{"compound": "Al₆Pt₃Ni", "space_group": "P3̄m1, #164", "method": "DFT-r2SCAN", "magnetic moment [μB per atom]": 0.0}
{"compound": "KXe₃₄F(112̄2) slab", "space_group": "P6̄m2, #187", "method": "r2SCAN+rVV10", "ionization energy [eV]": 2.8}
{"compound": "Cs7SbTe2", "space_group": "Immm", "method": "DFT-HSE06", "computed least direct gap [eV]": 1.04, "computed band gap with spin-orbit coupling [eV]": 0.93}
{"compound": "Zn₂₃Pd₃", "space_group": "Pm, #6", "method": "RPBE", "remark": "+0.86 eV and +0.79 eV on other faces", "adsorption energy of H less that of CO by RPBE [eV]": 0.41}
{"compound": "Hf3ZnC2Bi", "space_group": "C2/m", "method": "DFT-r2SCAN", "computed band gap [eV]": 0.0}
{"compound": "Al₇Cu₉Te₁₆(100) slab", "space_group": "P4̄, #81", "method": "RPBE", "adsorption energy of H by RPBE [eV]": -0.06, "adsorption energy of CO by RPBE [eV]": -0.49, "adsorption energy of H less that of CO by RPBE [eV]": 0.43}
{"compound": "SnHfRh₂(112) slab", "space_group": "I4/mmm, #139", "method": "DFT-r2SCAN", "surface energy [J/m²]": 1.4}
{"compound": "Al₂NiSe", "space_group": "R3̄m, #166", "method": "DFT-r2SCAN", "volume [Å³ per atom]": 18}
{"compound": "Ga₄Mg₅Li₂Te₁₂", "space_group": "P1, #1", "method": "DFT-r2SCAN", "bulk modulus [GPa]": 22}
{"compound": "ErScNi", "space_group": "Pmc21", "system": "(001) surface, no spin", "method": "DFT-r2SCAN", "surface energy [J/m²]": 1.3}
{"compound": "Mg₄As₂O(011̄2) slab", "space_group": "R3̄, #148", "method": "r2SCAN+rVV10", "remark": "may be polar", "surface energy [J/m²]": 0.9}
{"compound": "LiF", "space_group": "Pnma, #62", "method": "DFT-r2SCAN", "volume [Å³ per atom]": 9, "experiment": "LiF (Fm-3m): volume 8.17 Å³/atom (diffraction)"}
{"compound": "Cu₂Ba₂Te", "space_group": "R3̄m, #166", "method": "DFT-r2SCAN", "shear modulus [GPa]": 17, "Young's modulus [GPa]": 44}
{"compound": "AgZn19Ge20N40", "space_group": "P1", "method": "DFT-r2SCAN", "volume [Å³ per atom]": 11}
{"compound": "InZnY₃CaSe₈", "space_group": "Pmn2₁, #31", "method": "DFT-HSE06", "computed band gap [eV]": 2.7}
{"compound": "ScTi8O6", "space_group": "P-3m1", "method": "DFT-r2SCAN", "remark": "the magnetic order is undecided", "largest atomic moment [μB]": 0.78, "magnetisation [T]": 0.00, "size of the spin polarisation at Fermi level [%]": 0.00}
{"compound": "NiLu", "space_group": "Pnma, #62", "method": "DFT-r2SCAN", "formation energy [eV per atom]": -0.4, "experiment": "formation enthalpy -94.59 kJ/mol (powder, high-temperature direct synthesis calorimetry)"}
{"compound": "CoGa5(BO3)6", "space_group": "P-1", "method": "DFT-r2SCAN", "shear modulus [GPa]": 123, "Young's modulus [GPa]": 311}
{"compound": "Pt₃Mg(0001) slab", "space_group": "P6₃/mmc, #194", "method": "DFT-r2SCAN", "surface energy [J/m²]": 1.5}
{"compound": "Cu2NiAl", "space_group": "P4/mmm", "system": "(111) surface", "method": "DFT-r2SCAN", "remark": "on (111), nearest to Ni", "barrier to splitting gaseous H2 in r2SCAN [eV]": 0.15}
{"compound": "Ir₈Sr₃NaKSi₈", "space_group": "Cmmm, #65", "method": "r2SCAN+rVV10", "density [g/cm³]": 8.86, "energy above competing phases [meV/atom]": 22, "cohesive energy [eV/atom]": 5.91, "states at Fermi level [per eV per atom]": 0.29}
{"compound": "NiY₂Si₃", "space_group": "Pmmn, #59", "method": "DFT-r2SCAN", "volume [Å³ per atom]": 18}
{"compound": "ReZn₁₆P₇N₂₄", "space_group": "Pm, #6", "method": "r2SCANh", "formation energy [eV per atom]": -0.5}
{"compound": "Ti₄Sr₉O₁₇", "space_group": "I4/mmm, #139", "method": "DFT-r2SCAN", "formation energy [eV per atom]": -3.3}